DFT results

ordered Ga0.25In0.75As (P2/m, no. 10) by HSE06 => calculated band gap 0.00 eV; vs lab value: Ga0.25In0.75As (alloy, F-43m): band gap = 0.57 eV (13 K, photoluminescence)
RbScGeBr3Cl3 (P1, no. 1) by MVS => calculated band gap 3.21 eV
Mg2KInS4 (I-42m), on the lattice of Mg2AgInS4 by LDA => calculated band gap 2.41 eV
Sn3SeTeS (C2, no. 5) by HSE06 => calculated band gap 0.00 eV
MgCdZnSe3 (P1, no. 1) by HSE06 => calculated band gap 2.51 eV
Al2NP (R3m, no. 160), -4.5% biaxial strain in the (0001) plane by rSCAN => calculated band gap 0.00 eV
Na3HgF6 (R3) by r2SCAN (remark: doubtful: a missing or small moment may come from starting with too little spin, or none) => calculated band gap 0.00 eV
ordered SrS0.2Se0.8 (I4/mmm, no. 139), at 1 GPa by PBEsol => calculated band gap 2.00 eV